We ran PBE on the (100) face of CoFe (Cmmm) (8.5 Å film) and found that its surface energy is 2.55 J/m2.
When the (0001) face of hexagonal close-packed Rh (4.4 Å film) is calculated with MEAM (force field), the surface energy is 2.53 J/m2.
When an As substitutional on Se (As_{Se}) in ZrTiS3Se (P3m1) (1 in 4) is calculated with r2SCAN+D3(BJ), the substitution energy is 2.17 eV.
When the (110) face of BiTaO4 (I41/amd) (10.5 Å film) is calculated with PBE, the calculated band gap is 3.12 eV. As measured, bulk BiTaO4 (P-1) has a band gap of 3.06 eV (powder, UV-vis diffuse reflectance).
We ran r2SCAN+rVV10 on Mg3MnO4 (C2/m) and found that its calculated widest gap near the Fermi level is 2.500 eV and its calculated gap between filled and empty levels is 2.500 eV.
When the (10-10) face of ordered Si0.5Ge0.5 (R-3m) (4.6 Å film, hydrogen-capped) is calculated with PBEsol, the ionization potential is 5.03 eV.
We ran PBE on the (10-10) surface of Mn3Ir (P63/mmc) (13.4 Å film) (remark: doubtful) and found that its surface energy is 2.70 J/m2.
We ran BLYP on a neutral Fe-site vacancy (V_{Fe}) in NaFeO2 (C2/m) (32-atom cell, from the pure elements) (remark: doubtful: it includes the strain energy of another functional's geometry) and found that its formation energy is 2.21 eV.
When the (100) face of In2GaPAs2 (Imm2) (6.3 Å film) is calculated with MACE-MPA-0 (machine-learned potential), the surface energy is 0.51 J/m2.
When a neutral Ga interstitial in ScGa3O6 (P-3m1) (30-atom cell, from the pure elements) is calculated with PBEsol (remark: doubtful: it includes the strain energy of another functional's geometry), the formation energy is 3.13 eV.
We ran PBEsol on NiAs-type CrSb and found that its density of states within about 0.4 eV of the Fermi level is 0.549 states/eV per atom, its spin polarisation near the Fermi level is 36.76 % and its largest spin moment on one atom is 2.876 μB. As measured, it has an ordered moment of 2.7 μB (B8_1 (NiAs type), for Cr, given as 2S, below Neel point, neutron diffraction).
We ran r2SCAN on a Sn substitutional on Hg (Sn_{Hg}) in CsHg2 (Fd-3m) (6.25% Sn) and found that its lattice constant a is 9.539 Å, its mean distance from the doped site to its 6 nearest neighbours is 3.224 Å and its change in volume per atom is 0.139 %.
We ran r2SCAN on the (110) face of Fe3Ni2 (I4/mmm) (3.5 Å film) and found that its magnetic moment is 2.14 μB/atom.
When an As substitutional on Si (As_{Si}) (10-fold site) in CoCuSi4 (R-3m) (under +4.5% of biaxial strain in the (0001) plane ({111} on the underlying cubic axes), 1 in 16) is calculated with SCAN (remark: doubtful: it includes the strain energy of another functional's geometry), the substitution energy is 0.31 eV.
When the (100) face of ordered Ge0.5Si0.5O2 (P-421m) (4.3 Å film) is calculated with HSEsol, the calculated smallest direct gap is 5.020 eV.
When the (100) face of matlockite-type BaFCl (P4/nmm) (4.4 Å film) is calculated with HSE06@PBE, the ionization potential is 8.44 eV.